Q: What does PBE give for N4 Nb3 Ta1 (Pmm2) (remark: doubtful: it includes the strain energy of another functional's geometry)?
A: The formation energy is -1.16 eV per atom.

Task: estimate the HSE06@PBE result for Hf1 O4 Sn1 (Cmmm) (P = 8 GPa).
Answer: theoretical smallest direct gap 4.487 eV

Task: estimate the r2SCAN result for Al2 As1 P1 (R3m).
Answer: hole mass (harmonic mean over directions) 0.307 m_e

Task: estimate the B3LYP result for Cd1 Hg1 Se2 (P-4m2) (P = 2 GPa).
Answer: theoretical smallest direct gap 1.091 eV

Task: estimate the PBEsol result for B1 O1 W4 (I-4m2) (remark: doubtful: it includes the strain energy of another functional's geometry).
Answer: formation energy -0.14 eV per atom

Task: estimate the PET-OMat-S (machine-learned potential) result for Ag1 Co1 Fe2 (Pmmm).
Answer: shear modulus (Hill average) 43.28 GPa, Young's modulus (Hill average) 114.8 GPa, Poisson's ratio (Hill average) 0.327, longitudinal speed of sound in a polycrystal 4.393 km/s, transverse speed of sound in a polycrystal 2.228 km/s and elastic Debye temperature 314.1 K

Task: estimate the MACE-MPA-0 (machine-learned potential) result for Mg3 O6 Sn1 Zn2 (Cm).
Answer: lowest optical phonon at the zone centre (negative if imaginary) 57.09 cm⁻¹

Q: What does PBE+D3(BJ) give for 1T-hafnium disulfide (uniaxial strain ε = -1% along [1-100]) (remark: without LO-TO splitting)?
A: The highest zone-center phonon is 336 cm⁻¹.
Measurements on unstrained HfS2 (P-3m1) find a highest zone-centre phonon of 336 cm⁻¹ (single crystal, Raman scattering).

Task: estimate the MACE-MPA-0 (machine-learned potential) result for lead hafnate (P4mm).
Answer: energy relative to the Pm-3m structure -22.31 meV/atom

Task: estimate the PBEsol result for Cd3MnO4 (Pm-3m) (-1.5% uniaxial strain along [001]).
Answer: volume 12.5 Å³ per atom

Task: estimate the CHGNet 0.3.0 (machine-learned potential) result for Al1 Ga2 P3 (P3m1).
Answer: volume 20.9 Å³ per atom

Task: estimate the PBEsol result for Ge1 Si2 (P-3m1) (-1% equibiaxial strain in (0001)) (remark: without LO-TO splitting).
Answer: highest zone-center phonon 493 cm⁻¹

Task: estimate the MACE-MPA-0 (machine-learned potential) result for NiSi2 (Fm-3m).
Answer: volume 13.5 Å³ per atom
In the lab, it shows a volume of 13.17 Å³/atom (diffraction).

Task: estimate the PBEsol result for Co2NiSi6 (Fmmm).
Answer: density of states within about 0.4 eV of the Fermi level 0.267 states/eV per atom

Q: What does Stillinger-Weber (force field) give for Hg8S5Se3 (P3m1) (+0.8% uniaxial strain along [0001])?
A: The volume is 26.3 Å³ per atom.

Task: estimate the PBE+D3(BJ) result for trigonal tellurium (-1% equibiaxial strain in (10-10)) (remark: doubtful: the gap is so narrow that the bands may be crossed or inverted).
Answer: theoretical band gap 0.04 eV
As measured, unstrained Te (P3121) has a band gap of 0.33 eV.

Task: estimate the PBEsol result for Ni1 Pt1 Te2 (P-3m1).
Answer: density of states within about 0.2 eV of the Fermi level 0.647 states/eV per atom and mean Fermi velocity 5.108 10⁵ m/s

Q: What does SCAN give for Ga1 Li2 (Cmcm) (+1.5% equibiaxial strain in (010), other strain components zero)?
A: The density of states within about 0.2 eV of the Fermi level is 0.230 states/eV per atom.

Task: estimate the PET-OMat-S (machine-learned potential) result for ThMn2Si2 (I4/mmm) (remark: not the ground state).
Answer: lowest optical phonon at the zone centre (negative if imaginary) 137.3 cm⁻¹

Task: estimate the PBE result for Si10 V1 W4 (I4/mmm) (P = 6 GPa).
Answer: lattice constant a 3.179 Å, lattice constant c 38.98 Å, density 8.996 g/cm³, mean distance to the nearest neighbour 2.562 Å, shortest distance from W to its first shell of neighbours 2.587 Å and longest distance from W to its first shell of neighbours 2.645 Å

Task: estimate the PBE+D3 result for As1 Be1 Li1 (P4/nmm) (+2.25% equibiaxial strain in (110)).
Answer: mean in-plane stress, positive in tension 1.864 GPa

Q: What does vdW-DF-cx give for hafnium titanate (I-4m2) (P = 5 GPa)?
A: The volume is 12.4 Å³ per atom.

Q: What does r2SCAN+D3(BJ) give for lithium carbonate (C2/c) (remark: doubtful)?
A: The electron effective mass is 2.75 electron masses.

Q: What does SevenNet-0 (machine-learned potential) give for zirconium silicate (F-43m)?
A: The lowest optical phonon at the zone centre (negative if imaginary) is 51.11 cm⁻¹.

Task: estimate the vdW-DF-C09 result for manganese titanate (R3c).
Answer: theoretical smallest direct gap 0.881 eV

Task: estimate the PBE result for trigonal selenium.
Answer: density 4.527 g/cm³, mean distance to the nearest neighbour 2.406 Å, lattice constant c 5.055 Å and mean distance from the Se site to its 2 nearest neighbours 2.406 Å
Experimentally, it has a density of 4.8 g/cm³ (grey, 298 K) and a = 4.366, c = 4.954 Å (powder, X-ray diffraction reference card).

Task: estimate the rev-vdW-DF2 result for Pb11 Si1 (P1) (remark: doubtful: it includes the strain energy of another functional's geometry).
Answer: formation energy 0.08 eV per atom

Q: What does PBE give for alpha-scandium?
A: The volume is 24.6 Å³ per atom.
Experiment gives it a volume of 25.00 Å³/atom (diffraction).

Task: estimate the PET-OMat-S (machine-learned potential) result for Al10 Ni1 W1 (P312).
Answer: shear modulus (Hill average) 48.99 GPa, Young's modulus (Hill average) 128.1 GPa, elastic constant C11 178.5 GPa, elastic constant C12 74.03 GPa, elastic constant C13 71.09 GPa and elastic constant C33 208.8 GPa

Task: estimate the rev-vdW-DF2 result for SnSe (P63/mmc).
Answer: density of states within about 0.2 eV of the Fermi level 0.175 states/eV per atom, mean Fermi velocity 6.081 10⁵ m/s and energy relative to the Pnma structure 64.49 meV/atom

Task: estimate the PBE result for Ga1 In3 Se4 (I422).
Answer: volume 28.1 Å³ per atom

Task: estimate the B3PW91 result for 1T-hafnium diselenide (+1.6% equibiaxial strain in (0001), other strain components zero).
Answer: theoretical band gap 1.52 eV
In experiments on unstrained HfSe2 (1T octahedral layered, P-3m1), the band gap is 1.13 eV.